Compound, Space group, System, Functional, Result, observed
tetragonal Tb2MgNi2, P4/mbm, -, r2SCAN, volume per atom 20.1 Å^3/atom, -
rhombohedral Mo2B9P13(11-20) surface, R3m, -, r2SCAN, γ_surf 2.03 J m-2, -
Na3ScCl6, P63/mcm, -, HSE06, calculated energy band gap 4.91 eV, -
tetragonal K2PdSi5S12, I4/mcm, -, r2SCAN, calculated energy band gap 2.10 eV, -
CsGaS2-mC16(010) surface, -, -, r²SCAN+rVV10, ionization potential 4.92 eV, -
MnCo6Ni6B, R-3, -, r2SCAN, maximum local magnetic moment 3.62 μB; saturation magnetic polarisation Js 1.37 T; magnitude of the spin polarization at the Fermi level 69 %; energy advantage of parallel spin alignment over the best alternative arrangement 43 meV per magnetic atom, -
HfZrFe4Si2, P4/mmm, -, r2SCAN, volume per atom 12.7 Å^3/atom, -
rhombohedral YZrAs2, R-3m, -, r2SCAN, compression modulus 103 GPa, -
monoclinic C2SF6, P2_1/m, -, r²SCAN+rVV10, density ρ 2.41 g/cm^3; signed distance to the hull of all other phases (positive above) 551 meV atom⁻¹; atomization energy per atom 3.79 eV per atom, -
rhombohedral Rb2CaHgF6, R3, -, r2SCAN, volume per atom 19.8 Å^3/atom, -
rhombohedral Ca2YbCd2As2Se2, R-3m, -, r2SCAN, net magnetization 0.00 Bohr magnetons per atom, -
kyanite (Al2SiO5), P-1, interstitial H, "the study of a defect (r²SCAN, against HSE06's band edges)", "defect formation energy (DFE) with EF at the center of the band gap, under defect-favoring growth conditions 1.79 eV", -
monoclinic CrWO6, P2_1/c, -, r²SCAN+rVV10, volume per atom 13.2 Å^3/atom, -
Na8SnO6, R-3, -, r2SCAN, net magnetization 0.00 Bohr magnetons per atom, -
orthorhombic RbCuHfSeS2(010) surface, Cmcm, -, r2SCAN, ionization potential 1.35 eV, -
alpha-Hf, -, -, r2SCAN, volume per atom 22.4 Å^3/atom, volume = 22.35 Å³/atom (diffraction)
monoclinic Y5Ru2O12, C2/m, -, r2SCAN, maximum local magnetic moment 1.34 μB; saturation magnetic polarisation Js 0.00 T; energy advantage of parallel spin alignment over the best alternative arrangement -12 meV per magnetic atom, -
rhombohedral Mn9Al, R-3m, -, r2SCAN, E_form -0.07 eV per atom, -
hexagonal Ni2ZrSi, P6_3/mmc, -, r2SCAN, Fermi velocity (RMS average) 3.21 10⁵ m/s; Drude plasma frequency for E ∥ a 4.02 eV; Drude plasma frequency for E ∥ b 4.02 eV; plasma frequency for light polarized along c 2.06 eV, -
rhombohedral ordered CdSe0.25S0.75, R-3m, -, r2SCAN, net magnetization 0.00 Bohr magnetons per atom, -
orthorhombic MoTc2B(011) surface, Cmcm, -, r2SCAN, work function 4.74 eV, -
tetragonal PdHf2Te2, I4/mmm, -, r²SCAN+rVV10, E_form -0.67 eV per atom, -
triclinic Si4O5(BO3)2, P1, -, r²SCAN+rVV10, modulus of rigidity 21 GPa; elastic modulus 52 GPa, -
rhombohedral Cs2Sn2O3(0001) surface, R-3m, -, r2SCAN, γ_surf 0.21 J m-2, -